DFT results

Calculations on CoAg3Cu2 (C2/m) with OFR2 yield a DOS within ~0.2 eV of E_F of 0.530 states/eV per atom, a degree of spin polarisation around E_F of -48.22 % and a maximum site-projected spin moment of 1.673 Bohr magnetons.
With DFT (PBEsol), we obtain for Zr3SnN (Cmcm) a V/N of 17.9 Å³/atom.
Calculations on a neutral vacant Na site in beta-Na2ThF6 (supercell size: 27 atoms, reference: pure elements) with HSE06 hybrid DFT (remark: doubtful: it includes the strain energy of another functional's geometry) yield a formation enthalpy of 7.92 eV.
With DFT (PBEsol), we obtain for a (100)-oriented Nb4CrN5 surface (I4/m) (t_film = 13.7 Å) a mean nearest-neighbour distance of 2.059 Å, a separation of the film's two opposite outermost atomic planes of 13.03 Å and a shortest nearest-neighbor distance of 1.930 Å.
With r2SCAN+D3(BJ), we obtain for Cd substituting for Zn (site 1 of 4) in MgZnSe2 (Cm) (1 in 8) a theoretical largest energy gap near the Fermi level of 2.344 eV and a theoretical energy of the lowest unoccupied state relative to the highest occupied state of 2.344 eV.
Calculations on Cu2Cr3TaS8 (P2/m) with r2SCAN meta-GGA (remark: not the ground state) yield an a-axis lattice constant of 5.792 Å, a b-axis lattice constant of 6.918 Å and a c of 5.962 Å.
Calculations on a (110)-oriented MgZn2O3 surface (C222_1) (t_film = 8.6 Å) with DFT (PBEsol) yield a theoretical bandgap of 1.37 eV. As measured, MgZn2O3 (alloy, P63mc) has a band gap of 3.99 eV (film, optical transmission).
With HISS, we obtain for a (110)-oriented Y5Sc4Rh4 surface (I4/m) (t_film = 8.3 Å) (remark: doubtful: it includes the strain energy of another functional's geometry) a surface formation energy of 1.19 J/m2.